## Fe2P (space group P-62m)
r2SCAN meta-GGA results
B0: 226 GPa
experiment: bulk modulus 165 GPa (powder)

## Y2Nb2O7 (space group I41md)
r2SCAN meta-GGA results
B0: 184 GPa

## HfZrN2IBr (space group P2)
r2SCAN meta-GGA results
B0: 29 GPa

## MnAuS2 (space group P63/mmc)
r2SCAN meta-GGA results
B0: 72 GPa

## CsPd2S3 (space group R-3m)
r²SCAN+rVV10 results
B0: 36 GPa

## Ac3GeS2 (space group Immm)
r2SCAN meta-GGA results
B0: 65 GPa

## cubic magnesium fluorozirconate
r2SCAN meta-GGA results
B0: 82 GPa

## WC-type niobium(III) nitride
r2SCAN meta-GGA results
B0: 332 GPa
experiment: NbN (hexagonal epsilon-NbN, P63/mmc): bulk modulus 373.3 GPa (ceramic, 300 K, ultrasonic interferometry)

## vanadium(II) phosphate (space group P4332)
r2SCAN meta-GGA results
B0: 146 GPa

## Ho3N2 (space group P-3m1)
r²SCAN+D4 results
B0: 112 GPa

## CaNiSi2 (space group Cmcm)
GGA-PBEsol results
B0: 103 GPa

## Li14MnN5 (space group Cmcm)
r2SCAN meta-GGA results
B0: 56 GPa